According to GGA-PBEsol, the (110) surface plane of vacancy-ordered double perovskite cesium tin(IV) chloride (11.0 Å film) has a calculated direct band gap of 2.666 eV. Experiment gives bulk Cs2SnCl6 (Fm-3m) an optical gap of 4.89 eV (powder, diffuse reflectance).
According to GGA-PBEsol, the (100) surface of Ga3AsP2 [Cmc21] (11.6 Å film) has a valence band maximum below the vacuum level of 5.27 eV.